Calculated properties

beta-P4S5 by PBE0 => calculated electronic band gap 4.0 eV
CrSi2 in P6422, -2.25% biaxial strain in the (0001) plane by HSE => calculated electronic band gap 1.5 eV [lab value: unstrained CrSi2 (P6222): band gap = 0.35 eV]
ordered GeS0.25Se0.75 in Pm, monoclinic, at a pressure of 3 GPa by HSE => calculated electronic band gap 0.9 eV [lab value: GeS0.25Se0.75 (alloy, Pnma): band gap = 1.27 eV (nanostructure, diffuse reflectance)]
Sc2InGaO6 in R3 by GW (G₀W₀@PBE) => calculated electronic band gap 4.8 eV